2H-SiC (11-20) surface (P63mc), H-passivated thin film, t = 9.2 Å
functional: BLYP+D3
electron affinity: 1.79 eV

La2ScAlO6 (11-20) surface (R-3), 5.6 Å thin film
functional: PBEsol
electron affinity: 2.06 eV

HfSeTe, isolated sheet, biaxial strain ε∥ = +4.8%
functional: PBE
remark: doubtful
electron affinity: 4.60 eV

NaZnP (100) surface (P4/nmm), 8.0 Å thin film
functional: PBE+D3
electron affinity: 2.57 eV

Al4PAs2Sb (11-20) surface (P3m1), 8.2 Å thin film
functional: PBE
electron affinity: 3.82 eV

PbSnO2 (P4/nmm), isolated sheet, 2-layer
functional: HSE06@PBE
electron affinity: 3.44 eV

AlF3, isolated sheet
functional: r2SCAN
electron affinity: 1.40 eV

B2NP (11-20) surface (R3m), 7.2 Å thin film
functional: PBE
electron affinity: 4.83 eV

BiSeI (010) surface (Pnma), 8.4 Å thin film
functional: LDA
electron affinity: 4.14 eV
experiment: BiSeI (Pnma): electron affinity = 4.1 eV (film, UPS ionisation energy minus the measured optical gap)

SnGeHf2O6, sheet
functional: r2SCAN
remark: doubtful
electron affinity: 2.66 eV

α-quartz SiO2 (P3221), (0001) surface, 9.1 Å film
functional: HSE06@PBE
electron affinity: 4.11 eV
experiment: SiO2 (amorphous): electron affinity = 0.9 eV (300 K, approximate)

CdBr2, In_Cd defect in a sheet, sublattice concentration 1/12
functional: HSE06
electron affinity: 4.65 eV

ordered Cd0.5Zn0.5Te (11-20) surface (R3m), 8.9 Å thin film
functional: PBE0@PBE
electron affinity: 2.98 eV

ordered InP0.5As0.5 (11-20) surface (P3m1), 8.4 Å thin film
functional: revTPSS
electron affinity: 3.78 eV

zinc-blende Si0.5Ge0.5 (110) surface (F-43m), H-passivated thin film, t = 9.9 Å
functional: HSE06@PBE
electron affinity: 3.16 eV

ZnSnO3 (C2/m), (001) surface, 15.1 Å film
functional: PBE
electron affinity: 5.78 eV